{"formula": "L12 Pt3Zn", "sg": "Pm-3m", "xc": "AM05", "atomic volume [A^3/atom]": 14.5, "expt.": "volume 14.75 Å³/atom (diffraction)"}
{"formula": "InAlPAs", "sg": "Pmm2", "xc": "PET-MAD-S 1.6 (machine-learned potential)", "atomic volume [A^3/atom]": 24.2}
{"formula": "β-Si3N4", "case": "(0001) biaxial strain, ε = -1.5%", "xc": "PET-MAD-S 1.6 (machine-learned potential)", "atomic volume [A^3/atom]": 10.2, "expt.": "unstrained Si3N4 (P63/m): volume 10.39 Å³/atom (200 K, diffraction)"}
{"formula": "Pb3ScB3", "sg": "R3m, #160", "xc": "PET-OMat-S (machine-learned potential)", "atomic volume [A^3/atom]": 23.3}
{"formula": "AlLa3O6", "sg": "P3m1, #156", "xc": "DFT (PBEsol)", "atomic volume [A^3/atom]": 14.4}
{"formula": "MoTa", "sg": "Cmmm, #65", "xc": "optB88-vdW", "atomic volume [A^3/atom]": 16.9}
{"formula": "BiIn2", "sg": "P6_3/mmc, #194", "xc": "DFT (PBEsol)", "atomic volume [A^3/atom]": 27.8}
{"formula": "Te", "sg": "Pm-3m, #221", "xc": "MACE-MPA-0 (machine-learned potential)", "atomic volume [A^3/atom]": 32.6, "expt.": "Te (P3121): volume 33.94 Å³/atom (diffraction)"}
{"formula": "MnCd2SeTe2", "sg": "Imm2, #44", "xc": "MACE-MPA-0 (machine-learned potential)", "atomic volume [A^3/atom]": 33.0}
{"formula": "Co2IrTa", "sg": "P4/mmm, #123", "case": "pressure: 5 GPa", "xc": "DFT (PBEsol)", "atomic volume [A^3/atom]": 12.5}
{"formula": "LiBiI4", "sg": "Imma", "case": "-1% biaxial strain in the (001) plane", "xc": "r2SCAN meta-GGA", "atomic volume [A^3/atom]": 38.8}
{"formula": "rock-salt CdTe", "sg": "Fm-3m", "xc": "DFT (PBE)", "atomic volume [A^3/atom]": 28.9, "expt.": "CdTe (F-43m): volume 34.01 Å³/atom (diffraction)"}
{"formula": "AgW3", "sg": "P2/m, #10", "xc": "DFT (PBE)", "atomic volume [A^3/atom]": 16.4}
{"formula": "FeZrO3", "sg": "R3c", "xc": "DFT (PBE)", "atomic volume [A^3/atom]": 11.8}
{"formula": "wurtzite InAs", "case": "uniaxial strain ∥ [1-100]: -1%", "xc": "DFT (PBE)", "atomic volume [A^3/atom]": 29.5, "expt.": "unstrained InAs (F-43m): volume 27.79 Å³/atom (diffraction)"}
{"formula": "Ge2Sc2S2Te3", "sg": "Cm", "xc": "r2SCAN meta-GGA", "atomic volume [A^3/atom]": 26.3}